Calculated properties

According to Boltzmann equation in r2SCAN+rVV10, tetragonal ZnSrCl$_{4}$ (No. 88) has a ratio of coherence conductivity κ$_{c}$ to total lattice thermal conductivity κ$_{L}$ at 300 K (BTE with the r2SCAN functional) of 16.00 %, a r2SCAN+rVV10 anisotropy ratio (max/min) of the lattice thermal conductivity at 300 K of 1.22, a lowest directional κ$_{L}$ at 300 K (r2SCAN+vdW) of 1.29 W/m-K, a r2SCAN+vdW average phonon linewidth-to-frequency ratio at 300 K of 3.7 % and an orientation-averaged phonon thermal conductivity at 300 K from r²SCAN Boltzmann transport calculations of 1.48 W/m-K. According to Boltzmann equation in r2SCAN, LaSiO3F (P-62c) has a ratio of coherence conductivity κ$_{c}$ to total lattice thermal conductivity κ$_{L}$ at 300 K (BTE with the r2SCAN functional) of 20.44 %, an anisotropy factor κ$_{lat}$(max)/κ$_{lat}$(min) at T = 300 K from the BTE with the r2SCAN meta-GGA of 1.06, a lowest directional κ$_{L}$ at 300 K (r2SCAN, phonon BTE) of 1.94 W/m-K, an average phonon broadening relative to mode frequency at 300 K from the BTE with the r2SCAN functional of 2.13 % and a r²SCAN-calculated mean κ$_{ph}$ at 300 K of 2.02 W/m-K. As measured, CuGaTe2 (I-42d) has a thermal conductivity of 7.4 W/(m K) (300 K). At the Boltzmann equation in r2SCAN level, chalcopyrite copper gallium telluride shows a ratio of coherence conductivity κ$_{c}$ to total lattice thermal conductivity κ$_{L}$ at 300 K (BTE with the r2SCAN functional) of 1.25 %, an anisotropy factor κ$_{lat}$(max)/κ$_{lat}$(min) at T = 300 K from the BTE with the r2SCAN meta-GGA of 1.00, a lowest directional κ$_{L}$ at 300 K (r2SCAN, phonon BTE) of 11.81 W/m-K, an average phonon broadening relative to mode frequency at 300 K from the BTE with the r2SCAN functional of 1.01 % and a r²SCAN-calculated mean κ$_{ph}$ at 300 K of 11.83 W/m-K. At the Boltzmann equation in r2SCAN+rVV10 level, 2H-tungsten ditelluride shows a ratio of coherence conductivity κ$_{c}$ to total lattice thermal conductivity κ$_{L}$ at 300 K (BTE with the r2SCAN functional) of 0.15 %, a r2SCAN+rVV10 anisotropy ratio (max/min) of the lattice thermal conductivity at 300 K of 11.2, a lowest directional κ$_{L}$ at 300 K (r2SCAN, phonon BTE) of 2.33 W/m-K, a r2SCAN+vdW average phonon linewidth-to-frequency ratio at 300 K of 0.3 % and an orientation-averaged phonon thermal conductivity at 300 K from r²SCAN Boltzmann transport calculations of 18.15 W/m-K. According to Boltzmann equation in r2SCAN+rVV10, niningerite (magnesium sulfide) has a ratio of coherence conductivity κ$_{c}$ to total lattice thermal conductivity κ$_{L}$ at 300 K (BTE with the r2SCAN functional) of 0.98 %, an anisotropy factor κ$_{lat}$(max)/κ$_{lat}$(min) at T = 300 K from the BTE with the r2SCAN meta-GGA of 1.00, a lowest directional κ$_{L}$ at 300 K (r2SCAN, phonon BTE) of 19.05 W/m-K, an average phonon broadening relative to mode frequency at 300 K from the BTE with the r2SCAN functional of 1.21 % and an isotropically averaged lattice contribution to the thermal conductivity at 300 K (vdW-corrected r2SCAN) of 19.05 W/m-K. At the Boltzmann equation in r2SCAN level, CaTe3O8 (C2/c) shows a ratio of coherence conductivity κ$_{c}$ to total lattice thermal conductivity κ$_{L}$ at 300 K (BTE with the r2SCAN functional) of 9.53 %, an anisotropy factor κ$_{lat}$(max)/κ$_{lat}$(min) at T = 300 K from the BTE with the r2SCAN meta-GGA of 2.16, a lowest directional κ$_{L}$ at 300 K (r2SCAN, phonon BTE) of 2.69 W/m-K, an average phonon broadening relative to mode frequency at 300 K from the BTE with the r2SCAN functional of 1.75 %, an orientation-averaged phonon thermal conductivity at 300 K from r²SCAN Boltzmann transport calculations of 4.08 W/m-K and a direction-averaged κ$_{L}$ (r2SCAN, 300 K, 20 nm grains) of 1.95 W/m-K. According to Boltzmann equation in r2SCAN, Ca2HfO4 (Pbam) has a ratio of coherence conductivity κ$_{c}$ to total lattice thermal conductivity κ$_{L}$ at 300 K (BTE with the r2SCAN functional) of 4.24 %, an anisotropy factor κ$_{lat}$(max)/κ$_{lat}$(min) at T = 300 K from the BTE with the r2SCAN meta-GGA of 2.43, a r2SCAN phonon thermal conductivity κ$_{ph}$ in the direction of poorest heat conduction at 300 K of 6.10 W/m-K, an average phonon broadening relative to mode frequency at 300 K from the BTE with the r2SCAN functional of 1.88 % and an orientation-averaged phonon thermal conductivity at 300 K from r²SCAN Boltzmann transport calculations of 9.20 W/m-K. At the Boltzmann equation in r2SCAN level, Cs2LiAl3F12 (R-3m) shows a ratio of coherence conductivity κ$_{c}$ to total lattice thermal conductivity κ$_{L}$ at 300 K (BTE with the r2SCAN functional) of 25.68 %, an anisotropy factor κ$_{lat}$(max)/κ$_{lat}$(min) at T = 300 K from the BTE with the r2SCAN meta-GGA of 2.40, a lowest directional κ$_{L}$ at 300 K (r2SCAN, phonon BTE) of 1.00 W/m-K, an average phonon broadening relative to mode frequency at 300 K from the BTE with the r2SCAN functional of 3.53 % and a r²SCAN-calculated mean κ$_{ph}$ at 300 K of 1.92 W/m-K. In experiments on YScO3 (cubic sesquioxide, Ia-3), the thermal conductivity is 4.1 W/(m K) (single crystal, undoped). According to Boltzmann equation in r2SCAN, orthorhombic yttrium scandate (No. 62) has a ratio of coherence conductivity κ$_{c}$ to total lattice thermal conductivity κ$_{L}$ at 300 K (BTE with the r2SCAN functional) of 15.75 %, an anisotropy factor κ$_{lat}$(max)/κ$_{lat}$(min) at T = 300 K from the BTE with the r2SCAN meta-GGA of 1.04, a lowest directional κ$_{L}$ at 300 K (r2SCAN, phonon BTE) of 3.64 W/m-K, a r2SCAN average phonon linewidth-to-frequency ratio at 300 K of 3.4 % and an orientation-averaged phonon thermal conductivity at 300 K from r²SCAN Boltzmann transport calculations of 3.70 W/m-K. In experiments on CdSnP2 (I-42d), the thermal conductivity is 14 W/(m K) (chalcopyrite, 300 K). At the Boltzmann equation in r2SCAN+rVV10 level, cadmium tin phosphide chalcopyrite shows a ratio of coherence conductivity κ$_{c}$ to total lattice thermal conductivity κ$_{L}$ at 300 K (BTE with the r2SCAN functional) of 0.61 %, an anisotropy factor κ$_{lat}$(max)/κ$_{lat}$(min) at T = 300 K from the BTE with the r2SCAN meta-GGA of 1.02, a lowest directional κ$_{L}$ at 300 K (r2SCAN, phonon BTE) of 16.57 W/m-K, an average phonon broadening relative to mode frequency at 300 K from the BTE with the r2SCAN functional of 0.48 % and an isotropically averaged lattice contribution to the thermal conductivity at 300 K (vdW-corrected r2SCAN) of 16.7 W/m-K. At the Boltzmann equation in r2SCAN level, tetragonal SnBe$_{2}$SiAs$_{4}$ (No. 82) shows a ratio of coherence conductivity κ$_{c}$ to total lattice thermal conductivity κ$_{L}$ at 300 K (BTE with the r2SCAN functional) of 0.12 %, a maximum-to-minimum directional phonon thermal conductivity ratio at 300 K from the r²SCAN functional of 1.22, a r2SCAN phonon thermal conductivity κ$_{ph}$ in the direction of poorest heat conduction at 300 K of 30.19 W/m-K, a r2SCAN average phonon linewidth-to-frequency ratio at 300 K of 0.3 % and an orientation-averaged phonon thermal conductivity at 300 K from r²SCAN Boltzmann transport calculations of 34.70 W/m-K. According to Boltzmann equation in r2SCAN, orthorhombic ordered Hg$_{0.25}$Cd$_{0.75}$O (No. 31) has a ratio of coherence conductivity κ$_{c}$ to total lattice thermal conductivity κ$_{L}$ at 300 K (BTE with the r2SCAN functional) of 14.79 % and a r2SCAN average phonon linewidth-to-frequency ratio at 300 K of 3.5 %.